Simulation summary

| formula | space group | system | theory | remark | highest phonon wavenumber at q = 0 (without LO–TO splitting) [cm^-1] | experimental value |
|---|---|---|---|---|---|---|
| fluorite-type CoSi2 | - | +3% uniaxial deformation along [110] | PBE | without LO-TO splitting | 342 | - |
| GeSe | - | sheet, -1.5% biaxial strain in its plane | PET-OMat-S (machine-learned potential) | without LO-TO splitting | 228 | - |
| rhombohedral CsGeI3 | No. 160 | (11-20) in-plane biaxial strain of +1% | r2SCAN | without LO-TO splitting | 161 | - |
| orthorhombic Pd3Nb2S8 | No. 55 | - | PBE | without LO-TO splitting | 383 | - |
| C | - | 2D slab, uniaxial strain ε_yy = +1%, y in-plane and ⊥ shortest lattice vector | revPBE | doubtful: the k-mesh, or the interpolation on it, may be too coarse; without LO-TO splitting | 1540 | - |
| GaSbSe3 | - | 2D slab | SevenNet-l3i5 (machine-learned potential) | without LO-TO splitting | 225 | - |
| monoclinic NaBiO2 | No. 15 | - | MACE-MPA-0 (machine-learned potential) | without LO-TO splitting | 439 | - |
| rhombohedral MoRh | No. 166 | (0001) in-plane biaxial strain of -1% | PBEsol | without LO-TO splitting | 189 | - |
| Ga3Al2As3Bi2 | R3m | - | MACE-MPA-0 (machine-learned potential) | without LO-TO splitting | 333 | - |
| monoclinic Ge3Si3N8 | No. 9 | - | PET-OMAD-S (machine-learned potential) | without LO-TO splitting | 971 | - |
| Cd2Hg2S3Se | P3m1 | -2% biaxial strain in the (10-10) plane | Stillinger-Weber (force field) | without LO-TO splitting | 376 | - |
| trigonal Li3LaBi2 | No. 164 | (0001) in-plane biaxial strain of -1% | r2SCAN+D3(BJ)-ATM | without LO-TO splitting | 369 | - |
| trigonal WMoS2Se2 | No. 156 | (0001) in-plane biaxial strain of +2% | PBE+D3(BJ) | without LO-TO splitting | 429 | - |
| InTe | Fm-3m | +1% biaxial strain in the (001) plane | r2SCAN | without LO-TO splitting | 95 | - |
| rock-salt AgBr | Fm-3m | - | r2SCAN | without LO-TO splitting | 83 | highest zone-centre phonon 85 cm⁻¹ (25 K, far-infrared reflection) |
| tetragonal IrRhAl2 | No. 123 | (001) in-plane biaxial strain of +1% | r2SCAN | without LO-TO splitting | 424 | - |